O19Ta7Y (P-6c2, no. 188)
functional: r2SCAN
shear modulus G: 57 GPa
elastic modulus: 156 GPa

Hg4MgTe5 (I-4m2, no. 119), Cl_i center
functional: r2SCAN+rVV10
remark: may include the filling of a band, with the framework broken
interstitial chlorine binding energy: 0.30 eV

Bi5Cu4S10 (C2/m, no. 12)
functional: r2SCAN+rVV10
elongation of the crystal's equilibrium form: 1.06
ECS flatness: 1.23
surface area fraction of the dominant form on the equilibrium crystal shape: 29 %
average surface energy of the equilibrium crystal shape: 0.503 J/m2
E_f of a 5 nm nanoparticle: -0.292 eV per atom
sphericity of the Wulff shape: 0.91

O6RhSc3 (R-3, no. 148), Ru_i center
functional: r2SCAN, against HSE06's band edges
depth of the deepest CTL from the closest band edge: 1.79 eV

Nb5Ge3C (P63/mcm), (10-10) surface
functional: r2SCAN
electron work function: 4.68 eV

PtGe64 (R-3m), interstitial Cu
functional: a hydrogen-like model (on r2SCAN's band mass)
remark: a hydrogen-like estimate
donor CTL below the CB minimum: 0.00 eV
depth of the deepest CTL from the closest band edge: 0.00 eV

Li3Mg2O6Sb (C2/m, no. 12)
functional: r2SCAN+rVV10
formation energy: -2.40 eV per atom

3R-MoSe2 (R3m), interstitial Co
functional: the study of a defect (r2SCAN+rVV10, against HSE06's band edges)
E_form (mid-gap Fermi level, growth conditions favoring the defect): 1.57 eV
interstitial E_f at E_F = E_g/2 (elemental chemical potential): 1.57 eV

Y3CrC3 (Cmcm), (010) surface
functional: r2SCAN+rVV10
γ_surf: 1.40 J/m2

In2PSb (I-42d, no. 122)
functional: HSE06 with spin-orbit coupling
E_g,dir − E_g (HSE06+SOC): 0.00 eV
HSE06 energy gap without minus with spin-orbit interaction: 0.13 eV

Mg3Pt5(110) (Cmmm, no. 65)
functional: r2SCAN
electron work function: 4.09 eV

LaMgNi2 (Pmma, no. 51)
functional: PBEsol
V/N: 18.9 A^3/atom

LaMg4Rh2 (P4_2/mnm, no. 136)
functional: r2SCAN
shear modulus G: 24 GPa
elastic modulus: 64 GPa

Ni3B (Pnma), (031) surface, no spin
functional: PBEsol
γ_surf: 2.64 J/m2

O7SnV2 (Pa-3, no. 205)
functional: HSE06
calculated smallest valence-to-conduction band separation at the same k-point: 4.28 eV
bandgap calculated with spin–orbit coupling (SOC): 4.27 eV

Fe2Mn3Si3(0001) (P6_3/mcm, no. 193)
functional: RPBE
remark: on (0001), O next to Fe, H to Mn
RPBE energy of H2O fragments coadsorbed on neighboring sites: -1.14 eV

O48PbSr7W16 (C2/m, no. 12)
functional: r2SCAN+U
remark: the magnetic order is undecided
magnetization M: 0.22 μ_B/atom

GeRa4S8Si (Pmc2_1, no. 26), Rb_Ra center
functional: r2SCAN+rVV10, against HSE06's band edges
acceptor charge transition level referenced to the VBM: 0.72 eV
depth of the deepest CTL from the closest band edge: 0.72 eV
defect PL peak position: 2.09 eV
classical energy barrier to non-radiative capture at the defect: 1.29 eV

o-B3Ni4(101)
functional: r2SCAN
remark: on the second side of (101), next to Ni
r2SCAN E_act for NH3_ads dissociation: 1.20 eV
r2SCAN TS energy for NH3 dissociation relative to the gas-phase molecule and clean surface: -0.069 eV

N3TaZn2 (Cmc2_1, no. 36), face: (0 1 0)
functional: r2SCAN
average surface energy of the equilibrium crystal shape: 1.542 J/m2
ECS flatness: 1.26
{010} Wulff area fraction: 4 %

B2GaMn2 (Cmmm, no. 65)
functional: r2SCAN
formation energy: -0.29 eV per atom

Mo4NbNi4P4 (I4/m, no. 87)
functional: r2SCAN
formation energy: -0.59 eV per atom

wurtzite-stannite Cu2GeS4Zn
functional: HSE06
calculated energy gap: 1.83 eV
experiment: band gap = 2.04 eV (orthorhombic)

Ba24GaO40V7 (I-4m2, no. 119)
functional: r2SCAN+U
remark: the magnetic order is undecided
magnetization M: 0.00 μ_B/atom

Sr2GeSe4 (Pnma)
functional: HSE06
calculated smallest valence-to-conduction band separation at the same k-point: 2.91 eV
bandgap calculated with spin–orbit coupling (SOC): 2.86 eV
experiment: Sr2GeSe4 (Ama2): band gap = 2.0 eV (optical)

As3Ge3Rb (Pnma, no. 62)
functional: the study of doping limits (r2SCAN, against HSE06's band edges)
upper limit of the Fermi level under n-type doping, measured down from the CBM: 0.55 eV
p-type doping limit relative to the valence band maximum: 0.46 eV
larger of the n-type and p-type doping limits: 0.55 eV

AgP15 (P-1), Ir on P's site
functional: the study of a defect (r2SCAN+rVV10, along one configuration coordinate)
defect emission linewidth (FWHM) at T = 300 K: 0.18 eV
HR factor of the defect: 3.8

GeOsTi(101) (Ima2, no. 46)
functional: r2SCAN
non-dissociative H2O adsorption energy with the r2SCAN functional: -0.99 eV

Al7BN8 (Cm), (021) surface
functional: r2SCAN
γ_surf: 2.15 J/m2

TbPO4 (P21/c)
functional: HSE06
remark: 4f levels left out
calculated smallest valence-to-conduction band separation at the same k-point: 7.80 eV

Ga4Ti3 (P2/m, no. 10)
functional: r2SCAN
remark: the magnetic order is undecided
magnetization M: 0.00 μ_B/atom

MgPo31Tb32 (Pm-3m, no. 221)
functional: r2SCAN+rVV10
remark: 4f levels left out
calculated energy gap: 0.00 eV